When an atomically thin sheet of TiPt2S2Se4 (-1% uniaxial strain along a shortest lattice vector) is calculated with LDA, the calculated smallest direct gap is 0.589 eV.
When Sn2Ge2Se3Te (space group Pm, monoclinic) is calculated with HSE06@PBE, the calculated smallest direct gap is 0.905 eV.
We ran HSE06@PBE on Na2BiSbO6 (space group R3) (-1% biaxial strain in the (0001) plane) and found that its calculated smallest direct gap is 3.125 eV.
When NaBiTe2 (space group I41/amd, tetragonal) (+2.25% shear strain between [110] and [001]) is calculated with HSE06 (remark: doubtful: the cells may differ in a second way, such as a distortion that only some of them made, so their differences needn't come from the stated change), the calculated smallest direct gap is 1.009 eV.
When lanthanum tantalate (space group P-4m2, tetragonal) (on the lattice of YTaO4) is calculated with PBEsol, the calculated smallest direct gap is 1.645 eV.
We ran PBE on an atomically thin sheet of tungsten diselenide and found that its calculated smallest direct gap is 1.558 eV.
We ran PBEsol on Zn2SnSiO6 (space group R3, rhombohedral) and found that its calculated smallest direct gap is 2.486 eV.
When ordered Ga1.5Al0.5O3 (space group Cm, monoclinic) (-3.6% uniaxial strain along [010]) is calculated with HSE06@PBE, the calculated smallest direct gap is 4.467 eV. As measured, Ga1.5Al0.5O3 (alloy, monoclinic beta, C2/m) has a band gap of 5.15 eV (film, XPS energy loss onset).
When gallium antimonide (+1.5% uniaxial strain along [111]) is calculated with GW (G0W0 from PBE), the calculated smallest direct gap is 0.920 eV. As measured, unstrained GaSb (F-43m) has a band gap of 0.67 eV.
When CuBiCl4 (space group Cmmm, orthorhombic) is calculated with r2SCAN, the calculated smallest direct gap is 1.204 eV.
We ran GLLB-SC on cubic double perovskite Ba2BiSbO6 (-1.2% biaxial strain in the (001) plane) and found that its calculated smallest direct gap is 4.280 eV.
We ran HSE06 on wurtzite magnesium telluride (space group P63mc, hexagonal) and found that its calculated smallest direct gap is 3.136 eV. Experimentally, MgTe (P63mc) has a band gap of 3.49 eV (β, wurtzite, direct).
We ran PBE+D3(BJ) on Al4S3Se3 (space group P2/m) (+1.5% uniaxial strain along [100], other dimensions held) and found that its calculated smallest direct gap is 0.649 eV.
When an atomically thin sheet of HfZrP2I2 is calculated with PBEsol, the calculated smallest direct gap is 1.963 eV.
We ran PBEsol on InScN2 (space group P3m1) (-1% biaxial strain in the (0001) plane) and found that its calculated smallest direct gap is 1.456 eV.
When AlB7N8 (space group Imm2, orthorhombic) is calculated with PBE+D3(BJ), the calculated smallest direct gap is 2.845 eV.
We ran LDA on Al3P2As (space group P3m1) and found that its calculated smallest direct gap is 2.412 eV.
When aluminum nitride (-1.6% uniaxial strain along [0001]) is calculated with GW (G0W0 from PBE), the calculated smallest direct gap is 5.682 eV. In the lab, unstrained AlN (2H, P63mc) shows a band gap of 6.2 eV (direct).
We ran HSE06@PBE on GaBNP (space group P-6m2, hexagonal) and found that its calculated smallest direct gap is 1.485 eV.
When AlB2P3 (space group P3m1, trigonal) is calculated with PBE, the calculated smallest direct gap is 1.468 eV.
We ran GW (G0W0 from PBE) on Ge2CO2 (space group I-4m2, tetragonal) and found that its calculated smallest direct gap is 2.830 eV.
When GeF2 (space group P212121) is calculated with GLLB-SC, the calculated smallest direct gap is 6.741 eV.
We ran PBE on Cs2Pb2Br3I3 (space group Cmmm, orthorhombic) and found that its calculated smallest direct gap is 1.324 eV. In experiments on Cs2Pb2Br3I3 (alloy, Pnma), the band gap is 2.17 eV (film, 295 K, optical absorption).
We ran HSE06@PBE on SnGeSb4Te8 (space group P2/m) (+1.5% uniaxial strain along [100], other dimensions held) and found that its calculated smallest direct gap is 0.348 eV.
We ran PBEsol on Cd2OFCl (space group Cmme) and found that its calculated smallest direct gap is 0.884 eV.
When gallium(III) sulfide (space group Imm2, orthorhombic) is calculated with LDA, the calculated smallest direct gap is 1.520 eV. Experimentally, Ga2S3 (Cc) has a band gap of 3.4 eV.
When yttrium oxyiodide (space group P4/nmm, tetragonal) (on the lattice of BiOI) is calculated with r2SCAN, the calculated smallest direct gap is 4.143 eV.
When Ga2NBr (space group P-6m2, hexagonal) is calculated with HSE06, the calculated smallest direct gap is 1.382 eV.
We ran optB88-vdW on CdMgC2S6 (space group R-3, rhombohedral) and found that its calculated smallest direct gap is 1.349 eV.
When manganite (HMnO2) is calculated with WC, the calculated smallest direct gap is 1.010 eV.
When CdZnPt2F12 (space group P-1, triclinic) is calculated with PBE, the calculated smallest direct gap is 2.035 eV.
When orthorhombic strontium zirconate (space group Pnma, orthorhombic) (+0.75% biaxial strain in the (001) plane) is calculated with HSE06@PBE, the calculated smallest direct gap is 5.747 eV.